DFT results

[r2SCAN+rVV10] Sm(OH)3 [P63/m]: formation energy per atom = -2.14 eV atom⁻¹; vs measured: formation enthalpy = -1.913 eV/atom (298.15 K)
[DFT (r2SCAN)] Ti6Ge5 [Ibam]: formation energy per atom = -0.71 eV atom⁻¹; vs measured: formation enthalpy = -772 kJ/mol (give or take 0.052, by the third law with an estimated entropy, at 298 K, by Knudsen effusion mass spectrometry)
[r2SCAN+rVV10] Sn₂Ag₂Pr [I4/mmm, no. 139]: formation energy per atom = -0.45 eV atom⁻¹
[DFT (r2SCAN)] Ta₄CN [P-3m1, no. 164]: formation energy per atom = -0.81 eV atom⁻¹
[r2SCAN+rVV10] NaZn(OH)₃ (sodium zinc trihydroxide) [P4₂bc, no. 106]: formation energy per atom = -1.40 eV atom⁻¹
[HSEsol] SnIn₂Te [I-42d, no. 122]: formation energy per atom = -0.19 eV atom⁻¹
[r2SCANh] Ca₄SrO₅ [C2/m, no. 12]: formation energy per atom = -3.15 eV atom⁻¹
[DFT (r2SCAN)] Nb₂HfScC₄ [R3m, no. 160]: formation energy per atom = -0.78 eV atom⁻¹
[DFT (r2SCAN)] Dy2HfS5 [Pnma]: formation energy per atom = -2.18 eV atom⁻¹
[DFT (r2SCAN)] InPd₂Hf₂ [P4/mbm, no. 127]: formation energy per atom = -0.69 eV atom⁻¹
[DFT (r2SCAN)] cubic dimagnesium stannide: formation energy per atom = -0.26 eV atom⁻¹; vs measured: formation enthalpy = -76.57 kJ/mol
[r2SCAN+U] epsilon-iron(III) oxide-hydroxide: formation energy per atom = -1.48 eV atom⁻¹; vs measured: FeO(OH) (α, Pnma): formation enthalpy = -559.8 kJ/mol (298 K)
[hybrid DFT (HSE06)] Ga₂Ca₃P₄ [C2/c, no. 15]: formation energy per atom = -0.98 eV atom⁻¹
[DFT (r2SCAN)] In₃Rh₄La₂ [Cmce, no. 64]: formation energy per atom = -0.74 eV atom⁻¹
[DFT (r2SCAN)] CaAs2O6 [P-31m]: formation energy per atom = -1.93 eV atom⁻¹
[DFT (r2SCAN)] V₃SiN [Cmcm, no. 63]: formation energy per atom = -0.90 eV atom⁻¹
[r2SCAN+D4] rhombohedral germanium monoselenide [R3m, no. 160]: formation energy per atom = -0.19 eV atom⁻¹; vs measured: GeSe (Pnma): formation enthalpy = -50.3 kJ/mol, or -0.261 eV/atom (298.15 K, fluorine combustion calorimetry)
[HSEsol] BaAg2GeTe4 [I222]: formation energy per atom = -0.61 eV atom⁻¹
[r2SCAN+U] FeMgCaNaSi₄O₁₂ [C2, no. 5]: formation energy per atom = -2.97 eV atom⁻¹
[optB86b-vdW] CdAs2 [I4122]: formation energy per atom = -0.05 eV atom⁻¹; vs measured: formation enthalpy = -17.5 kJ/mol (tetragonal, 298 K)
[r2SCAN+U] VCe₃O₆ [P2₁/c, no. 14]: formation energy per atom = -3.39 eV atom⁻¹
[optB86b-vdW] NbMoSe4 [P-6m2]: formation energy per atom = -0.77 eV atom⁻¹
[DFT (r2SCAN)] Ge (germanium): formation energy per atom = 0.00 eV atom⁻¹
[DFT (r2SCAN)] Ti₂ZrC [Cmmm, no. 65]: formation energy per atom = -0.48 eV atom⁻¹